Computed values

Calculations on In4Al2NP5 in #6 with DFT-PBEsol yield a volume of 21.8 Å³ per atom.
Experimentally, Zn2GeO4 (R-3) at ambient pressure has a volume of 13.41 Å³/atom (diffraction). Calculations on Zn2GeO4 in #122 (at 9 GPa) with MACE-MPA-0 (machine-learned potential) yield a volume of 11.6 Å³ per atom.
Calculations on RhPt2Sn in P4/mmm with r2SCAN+SOC yield a volume of 15.8 Å³ per atom.
With vdW-DF2, we obtain for ZnGa2SnN4 in Pmm2 a volume of 13.8 Å³ per atom.
With DFT (r2SCAN), we obtain for CaHfN2 in #166 a volume of 13.0 Å³ per atom.
Calculations on MgSc3Ru2 in P4/mmm with PET-OMat-S (machine-learned potential) yield a volume of 19.2 Å³ per atom.
With SevenNet-l3i5 (machine-learned potential), we obtain for antiperovskite La3InO in Pm-3m (+2.25% uniaxial strain along [110]) a volume of 26.9 Å³ per atom.
In experiments on Se (P21/c), the volume is 29.81 Å³/atom (299 K, diffraction). Calculations on Se in #12 with r2SCAN+D3(BJ) yield a volume of 29.0 Å³ per atom.